DFT results

Crystal; Space group; System; Functional; Remark; Magnetization M [Bohr magnetons per atom]; expt.
HfFeNi4; R3m; -; HSE06; -; 0.87; -
(110)-oriented MnAgAl2 surface; P4/mmm; thickness t = 7.9 Å; MS-B86bl; -; 0.78; -
Ti2V2GaS8; Imm2; (110) surface, 14.5 Å film; r2SCAN; -; 0.38; -
orthorhombic MnCoGe; -; -; r2SCAN; -; 1.33; saturation moment per atom 1.29 μB (polycrystal, 2 K, magnetometry to 7 T)
(010)-oriented Mn5FeCo6 surface; Cmmm; thickness t = 11.9 Å; HSE06; -; 2.62; -
Cu3O2F2; P21/c; -; PBEsol; doubtful: two programs disagree under PBEsol; 0.13; -
YCo2Ga2; I4/mmm; (100) surface, 4.0 Å film; PBEsol+SOC; doubtful; 0.24; -
RbMoPO5Cl; P4/nmm; (100) surface, 9.7 Å film; HSE06; -; 0.11; -
(001)-oriented LiFeSi2O6 surface; C2/c; thickness t = 9.9 Å; HSE06; not the ground state; 0.50; -
IrCo2Al; -; (110)-cut slab, ~7 Å thick, outermost Al replaced by Ga; PBEsol; -; 0.22; -
(10-10)-oriented Fe3As surface; P63/mmc; thickness t = 4.3 Å; HSE03; -; 2.10; -
GdTe3; Cmcm; free-standing 2D crystal, N = 2 layers; HSE06+D3(BJ); -; 1.75; -
TiFeCoSn; F-43m; (110) surface, 4.2 Å film; SOGGA; doubtful; 0.35; -
Y2Fe3Al; P63/mmc; -; r2SCAN+rVV10; -; 0.92; -
(110)-oriented FeRhPdZn surface; F-43m; thickness t = 8.4 Å; r2SCAN; -; 1.03; -
VSb3Se8; R-3m; -; r2SCAN; -; 0.16; -
Ca2MnI6; P-31m; -; SOGGA; -; 0.56; -
(100)-oriented VSnO4 surface; I41md; thickness t = 9.8 Å; PBEsol; -; 0.07; -
Fe5Pt; R-3m; -; HSE06; not the ground state; 2.62; -
Fe3Sn; -; (10-10)-cut slab, ~9 Å thick, outermost Sn replaced by Ga; PBEsol; -; 1.64; -
(100)-oriented FeCo5Zn2 surface; I4/mmm; thickness t = 9.8 Å; r2SCAN; -; 1.38; -
(100)-oriented triclinic CuWO4 surface; -; thickness t = 9.3 Å; PBEsol; not the ground state; 0.01; -
(11-20)-oriented TaCrB4 surface; P6/mmm; thickness t = 6.1 Å; PBEsol; -; 0.00; -
MnFe4Ge3; Im-3m; -; r2SCAN; -; 1.36; -